First-principles data

Within HSE06+D3(BJ), Sb4Te4I3Cl (Cm) is found to have a theoretical direct band gap of 1.055 eV.
Within LDA, MgSe2 (No. 58) (remark: doubtful: it includes the strain energy of another functional's geometry) is found to have a heat of formation of -0.81 eV per atom.
Within PET-OMAD-S (machine-learned potential), ordered YSb0.75As0.25 (No. 221) is found to have a volume of 27.5 Å3/atom.
Cd5SSe3Te (No. 160) was studied in r²SCAN (remark: without LO-TO splitting), where its highest-frequency Γ mode without LO–TO splitting equals 275 cm⁻¹.
CaPtLi2 (No. 123) (cell parameters taken from CaPtAu2) was studied in HSE, where its electronic density of states near the Fermi level (within about 0.2 eV) equals 0.298 states/eV per atom.
HfRh4Zn2Al (P4/mmm) was studied in GGA-PBEsol, where its lowest Γ-point phonon frequency excluding acoustic modes (imaginary reported as negative) equals 114.9 cm⁻¹, its ρab (phonon-limited, 300 K) equals 8.654 uOhm cm, its phonon-limited resistivity along the c axis at room temperature equals 7.265 uOhm cm, its total EPC strength λ equals 0.105 and its electron mean free path at room temperature equals 28.92 nm.
Y2In (P63/mmc) was studied in r²SCAN, where its electronic density of states near the Fermi level (within about 0.2 eV) equals 1.287 states/eV per atom.
Within SCAN, Heusler Pd2InMg is found to have a heat of formation of -0.72 eV per atom.
Within TPSSh, rhombohedral BN (-1.5% uniaxial deformation along [11-20]) is found to have a theoretical bandgap of 4.96 eV. When unstrained BN (3-layer polytype, R3m) is measured, the optical gap is 5.95 eV (8 K, micro-photoluminescence).
Within rVV10, AuAsS (No. 8) (remark: doubtful) is found to have an electronic density of states near the Fermi level (within about 0.2 eV) of 0.475 states/eV per atom.
Y2PdAuAl4 (Amm2) was studied in HSEsol, where its theoretical bandgap equals 0.00 eV.
ordered In0.25Al0.75As (No. 121) was studied in HSE, where its ρ equals 4.257 g/cc, its nearest-neighbor distance averaged over all atoms equals 2.480 angstrom, its a-axis lattice constant equals 5.784 angstrom and its average distance from Al to its 4 nearest neighbors equals 2.466 angstrom.
Within HSE, Y3Au2Ga (No. 123) is found to have a heat of formation of -0.83 eV per atom.
Within PET-OMat-S (machine-learned potential), baddeleyite-type TiO2 (P21/c) (+1.5% shear strain between [100] and [010]) is found to have an E(ε) − E(0) of 0.677 meV/atom and a σ_shear of 1.472 GPa.
Within r²SCAN, ordered Sc0.5In0.5N (No. 160) ((0001)-plane biaxial strain: -1%) is found to have an E(ε) − E(0) of 2.879 meV/atom and an average in-plane stress (σxx + σyy)/2 (tensile > 0) of -2.885 GPa.
Mg3Y6Al2In (No. 71) (+3% [010]/[001] shear strain) was studied in r²SCAN, where its lowest Γ-point phonon frequency excluding acoustic modes (imaginary reported as negative) equals 50.63 cm⁻¹.
Within TASK, Cd2HgZnS3Se (No. 6) is found to have a mh* (harmonic average over directions) of 0.440 m_e.
Ru2Ni4AlGe5 (No. 139) was studied in r²SCAN, where its volume equals 12.7 Å3/atom.
Within r2SCAN+D3(BJ), GaBrI2 (No. 12) (under an applied pressure of 3 GPa) (remark: without LO-TO splitting) is found to have a highest-frequency Γ mode without LO–TO splitting of 293 cm⁻¹.
Within r²SCAN, MgV2O6 (C2/m) (at 4 GPa) is found to have a theoretical direct band gap of 2.817 eV.
SbSBr (No. 12) (under an applied pressure of 2 GPa) was studied in r2SCAN+rVV10, where its volume equals 25.3 Å3/atom. In experiments on SbSBr (Pnma) at ambient pressure, the volume is 26.18 Å³/atom (diffraction).
Within HSE, fluorite-type PtAl2 (Fm-3m) (-1.2% uniaxial strain along [001]) is found to have a theoretical bandgap of 0.00 eV. Measurements on unstrained PtAl2 (Fm-3m) find a band gap of 0 eV (a metal, no gap).
Ta2WMoC2 (No. 6) was studied in GGA-PBEsol, where its polycrystalline longitudinal sound velocity equals 5.965 km/s, its transverse elastic wave velocity in the polycrystal equals 3.387 km/s and its Debye temperature from elastic wave velocities equals 477.9 K.
Within LDA, CaMgCd2O4 (Cmmm) (remark: doubtful: it includes the strain energy of another functional's geometry) is found to have a mixing enthalpy with respect to Cmmm CaMg3O4 and Cmmm CaCd3O4 of 18.26 meV/atom.
CsK2AgO2 (No. 139) was studied in r²SCAN, where its me* equals 0.81 m_e.
Within PET-OMAD-S (machine-learned potential), Ti7MnGe4 (No. 12) (+1.6% equibiaxial strain in (001), other strain components zero) is found to have an E(ε) − E(0) of 8.366 meV/atom and an average in-plane stress (σxx + σyy)/2 (tensile > 0) of 5.318 GPa.
TiPdSi (No. 186) was studied in GGA-PBEsol (remark: without LO-TO splitting), where its highest-frequency Γ mode without LO–TO splitting equals 345 cm⁻¹.
Within PET-MAD-S 1.6 (machine-learned potential), Mg4CdSe5 (R3m) is found to have an elastic stiffness coefficient c44 of 15.38 GPa, a Poisson's ratio (Voigt–Reuss–Hill average) of 0.338, a polycrystalline longitudinal sound velocity of 4.353 km/s, a transverse elastic wave velocity in the polycrystal of 2.153 km/s and a Debye temperature from elastic wave velocities of 240.2 K.
Within HSE06+D3(BJ), MgIn2Se4 (No. 166) is found to have a theoretical bandgap of 1.33 eV.
Within GGA-PBEsol, Ga5P4Sb (I-4) is found to have a theoretical bandgap of 1.26 eV.
Within r²SCAN, wolframite-type MgMoO4 (under an applied pressure of 4 GPa) is found to have a volume of 10.6 Å3/atom. Measurements on MgMoO4 (C2/m) at ambient pressure find a volume of 13.23 Å³/atom (293 K, diffraction).
Within r2SCAN+rVV10, Cu2CrS4 (No. 111) ((001)-plane biaxial strain: -1%) (remark: without LO-TO splitting) is found to have a highest-frequency Γ mode without LO–TO splitting of 485 cm⁻¹.